Calculated properties

Within PBEsol, defect chalcopyrite MnGa$_{2}$S$_{4}$ (+1.5% (001) biaxial strain) is found to have a volume of 21.3 Å³ per atom. Experiment gives unstrained MnGa2S4 (C2/c) a volume of 20.77 Å³/atom (diffraction).
Within LAK, AuCa2NSr [P4/mmm] is found to have a volume of 24.8 Å³ per atom.
Within r2SCAN+D3(BJ), trigonal Mg$_{2}$Al$_{2}$S$_{2}$Se$_{3}$ [P-3m1] (ε_[1-100] = -3%, uniaxial) is found to have a volume of 21.5 Å³ per atom.
Within PBEsol, rhombohedral PbBi$_{2}$TiO$_{6}$ [R3] is found to have a volume of 14.9 Å³ per atom.
hexagonal Mn$_{3}$SnGe$_{2}$ [P6/mmm] was studied in r²SCAN, where its volume equals 16.2 Å³ per atom.
RuPt [P4/mmm] was studied in LAK, where its volume equals 15.0 Å³ per atom.
tetragonal Cs$_{2}$TiBr$_{5}$I [I4mm] (+0.5% (110) biaxial strain) was studied in r2SCANh+SOC, where its volume equals 37.0 Å³ per atom.
monoclinic Zn$_{3}$HgS$_{2}$Se$_{2}$ [C2] was studied in PBEsol, where its volume equals 22.1 Å³ per atom.
Na2LiInBr2Cl4 [P1] was studied in PET-MAD-S 1.6 (machine-learned potential), where its volume equals 26.4 Å³ per atom.
ScTlGeBr6 [P312] was studied in PBEsol, where its volume equals 33.1 Å³ per atom.
Within r2SCAN+D3(BJ)-ATM, orthorhombic BeHg$_{2}$Te$_{3}$ [Cmc2$_{1}$] is found to have a volume of 29.9 Å³ per atom.
Within WC, trigonal SrSnF$_{6}$ [P312] is found to have a volume of 17.6 Å³ per atom.
PdCu2 [P-3m1] was studied in r²SCAN, where its volume equals 12.8 Å³ per atom.
Within r²SCAN, monoclinic Zr$_{2}$Mo [C2/m] is found to have a volume of 20.2 Å³ per atom.
Within r2SCAN+rVV10, tetragonal Ta$_{2}$In [I4/mmm] is found to have a volume of 18.9 Å³ per atom.
tetragonal CuIn$_{2}$PSe$_{2}$ [I-4m2] (at 2 gigapascals) was studied in HSE06, where its volume equals 24.4 Å³ per atom.